Computed values

Crystal & Symmetry & System & experiment & Theory & Remark & Result \\
\hline
MgAl$_2$S$_4$ & Pnma & (010) in-plane biaxial strain of +1.5% & unstrained MgAl2S4 (Pnma): volume 19.10 Å³/atom (diffraction) & PBEsol & - & volume 19.3 Å³ per atom \\
BaPbZr$_2$O$_6$ & Pmm2 & - & - & AM05 & doubtful & hole mass (harmonic mean over directions) 1.753 m_e \\
cubic ZrN & - & - & - & r²SCAN & - & density of states at the Fermi level 0.325 states/eV per atom; mean Fermi velocity 10.52 10⁵ m/s \\
Sb$_2$Te$_3$ & Pnma & +2.4% uniaxial strain parallel to [001] & - & HSE06@PBE & - & theoretical smallest direct gap 0.801 eV \\
PtSeS & P$\bar{3}$m1 & - & - & r²SCAN & doubtful & density of states within about 0.2 eV of the Fermi level 0.117 states/eV per atom \\
TiSnSe$_4$ & - & two-dimensional crystal, in-plane ε$_{xx}$ = ε$_{yy}$ = +3.2% & - & PBEsol & - & energy relative to the unstrained cell 16.80 meV/atom; mean in-plane stress, positive in tension 2.149 N/m \\
4H-GeC & P63mc & - & - & LDA+SOC & - & hole mass (harmonic mean over directions) 0.454 m_e \\
MgTe & P6$_3$mc & +2% uniaxial strain parallel to [11$\bar{2}$0] & - & PBEsol & - & volume 33.6 Å³ per atom \\
tausonite (SrTiO$_3$) & - & (001) in-plane biaxial strain of +0.8% & unstrained SrTiO3 (Pm-3m): volume 11.85 Å³/atom (diffraction) & PET-OMat-S (machine-learned potential) & - & volume 12.4 Å³ per atom \\
Co$_2$PtPd & Pmmm & - & - & LAK & - & magnetic moment 1.21 μB per atom \\
SnPt2S6 & P-31m & +2% biaxial strain in the (0001) plane & - & LDA & - & electron effective mass 0.65 electron masses \\
Sn3Ge3N8 & P-6 & - & - & PBE+D3(BJ) & - & theoretical band gap 0.94 eV \\
Zn$_2$SSe & P3m1 & (0001) in-plane biaxial strain of +1% & - & SevenNet-l3i5 (machine-learned potential) & - & energy relative to the unstrained cell 1.641 meV/atom; mean in-plane stress, positive in tension 1.178 GPa \\
SnGeSi$_2$O$_8$ & Cmm2 & under biaxial strain of -3% in the (001) plane, other dimensions fixed & - & PBEsol & - & hole mass (harmonic mean over directions) 1.300 m_e; energy relative to the unstrained cell 30.34 meV/atom; mean in-plane stress, positive in tension -18.73 GPa \\
MgZn$_2$O$_3$ & Cm & +0.8% uniaxial strain parallel to [100] & - & PBE & - & longest distance from Mg to its first shell of neighbours 1.999 Å; mean transverse strain -0.264 % \\
EuGe2-type CaSi$_2$ & P$\bar{3}$m1 & - & - & PBEsol & - & bulk modulus 63 GPa \\
bcc Fe & Im$\bar{3}$m & under 2 GPa pressure & Fe (Im-3m) at ambient pressure: volume 11.77 Å³/atom (300 K, diffraction) & EAM (force field) & - & volume 11.6 Å³ per atom \\
2H-CuInO$_2$ & P6$_3$/mmc & [11$\bar{2}$0]–[0001] shear strain: +1.2% & - & PBE0 & - & theoretical band gap 2.25 eV \\
orthorhombic Ni$_2$Ge & - & - & - & PBEsol & - & density of states within about 0.4 eV of the Fermi level 0.491 states/eV per atom \\
WSTe & R3m & - & - & r²SCAN & - & theoretical smallest direct gap 1.592 eV \\
Cd$_2$HgTe$_3$ & I$\bar{4}$m2 & (001) in-plane biaxial strain of -1.6% & - & Stillinger-Weber (force field) & - & volume 33.4 Å³ per atom \\
TaWGe$_2$Si$_2$ & C2/m & - & - & PBEsol & - & formation energy -0.29 eV per atom \\
Sr2HfSnO6 & Fm-3m & - & - & PBE & - & volume 14.0 Å³ per atom \\
C16 Zr2Ni & I4/mcm & +1.6% biaxial strain in the (001) plane & unstrained Zr2Ni (I4/mcm): volume 18.32 Å³/atom (diffraction) & EAM (force field) & - & volume 18.0 Å³ per atom \\